Simulation summary

We ran GW (G₀W₀@PBEsol) on LiH [Fm-3m] (+2% uniaxial strain along [111], other dimensions held) and found that its theoretical lowest direct band-gap energy E_dir is 4.739 eV.
We ran HSE06@PBE on cubic strontium fluoride [#225] (-0.8% biaxial strain in the (110) plane) and found that its theoretical lowest direct band-gap energy E_dir is 9.210 eV.
We ran HSE06@PBE on ordered Sn0.125Si0.875C [#156] (-1.6% biaxial strain in the (0001) plane) and found that its theoretical lowest direct band-gap energy E_dir is 3.189 eV.
When Na2BiSbO6 [#146] (+1% biaxial strain in the (0001) plane) is calculated with GW (G₀W₀@PBE), the theoretical lowest direct band-gap energy E_dir is 3.210 eV.
We ran LDA on aluminum tantalate [#65] and found that its theoretical lowest direct band-gap energy E_dir is 1.812 eV.
We ran PBEsol on Ba3In2O6 (barium indium oxide) [#139] (-1.6% biaxial strain in the (100) plane) and found that its theoretical lowest direct band-gap energy E_dir is 1.403 eV.
When zirconium disulfide [#14] (+1.5% uniaxial strain along [001], other dimensions held) is calculated with HSE06@PBE, the theoretical lowest direct band-gap energy E_dir is 1.895 eV.
We ran GW (G₀W₀@PBE) on ordered Mg0.5Zn0.5O [#115] (+2% biaxial strain in the (001) plane) and found that its theoretical lowest direct band-gap energy E_dir is 3.542 eV. In the lab, Mg0.5Zn0.5O (alloy, P63mc) shows a band gap of 4.5 eV (film).
We ran HSE06@PBE on wurtzite-derived zinc silicon nitride (+3% uniaxial strain along [010], other dimensions held) and found that its theoretical lowest direct band-gap energy E_dir is 4.675 eV.
We ran HSE06 on ZrCoBi [F-43m] and found that its theoretical lowest direct band-gap energy E_dir is 2.420 eV.
When Ruddlesden-Popper strontium orthotitanate (+1% uniaxial strain along [100]) is calculated with vdW-DF-cx, the theoretical lowest direct band-gap energy E_dir is 2.155 eV.
We ran HSE06@PBE on Rb2PbO3 (rubidium lead oxide) [#63] (on the lattice of Cs2PbO3) and found that its theoretical lowest direct band-gap energy E_dir is 2.557 eV.
We ran HSE06@PBE on HfSiC2 [#156] (+1.5% biaxial strain in the (0001) plane) and found that its theoretical lowest direct band-gap energy E_dir is 1.700 eV.
We ran AM05 on wurtzite ZnTe [P63mc] and found that its theoretical lowest direct band-gap energy E_dir is 1.322 eV. Measurements on ZnTe (P63mc) find a band gap of 2.3 eV (nanostructure, micro-photoluminescence of single nanowires at room temperature).
When aluminium sulfide [#164] is calculated with GW (G₀W₀@PBE), the theoretical lowest direct band-gap energy E_dir is 2.893 eV. Measurements on Al2S3 (P61) find a band gap of 4.1 eV.
When ordered AlAs0.5Sb0.5 [#156] is calculated with PBE0, the theoretical lowest direct band-gap energy E_dir is 1.711 eV.